Formula & Space group & Theory & Remark & Highest optical phonon frequency at Γ [1/cm] & experimental value \\
\hline
Ba2HfO6Ti & Fm-3m & DFT-PBEsol & without LO-TO splitting & 784 & - \\
CuIn5S8 & F-43m & r2SCAN+rVV10 & without LO-TO splitting & 369 & CuIn5S8 (thiospinel, F-43m): highest zone-centre phonon 360 cm⁻¹ (film, 300 K, Raman) \\
S6Ti2Zr & P-31m & DFT-r2SCAN & without LO-TO splitting & 357 & - \\
Li3Lu(BO3)2 & P-3 & DFT-r2SCAN & without LO-TO splitting & 1241 & - \\
RbB2F7 & C2 & r2SCAN+rVV10 & without LO-TO splitting & 1256 & - \\
B3BeLaO7 & Pc & DFT-PBEsol & without LO-TO splitting & 1202 & - \\
Sb2Se2S & R-3m & DFT-r2SCAN & without LO-TO splitting & 226 & - \\
CeO6Zr2 & Pca2_1 & DFT-r2SCAN & without LO-TO splitting & 783 & - \\
AgGaI4 & I-4 & r2SCAN+rVV10 & without LO-TO splitting & 217 & - \\
BeCN2 & Cmc2_1 & DFT-r2SCAN & without LO-TO splitting & 1487 & - \\
Pd3Sc2Te3 & Imm2 & r2SCAN+rVV10 & without LO-TO splitting & 241 & - \\
K2O3Sn2 & R32 & DFT-r2SCAN & without LO-TO splitting & 711 & - \\
YTeBr & Pmmn & r2SCAN+D4 & without LO-TO splitting & 198 & - \\
NaS2Sc & R3m & r2SCAN+rVV10 & without LO-TO splitting & 357 & - \\
GaTeCl & Pnnm & r2SCAN+D4 & without LO-TO splitting & 372 & - \\
CaF27Lu6Rb7 & Immm & DFT-r2SCAN & without LO-TO splitting & 544 & - \\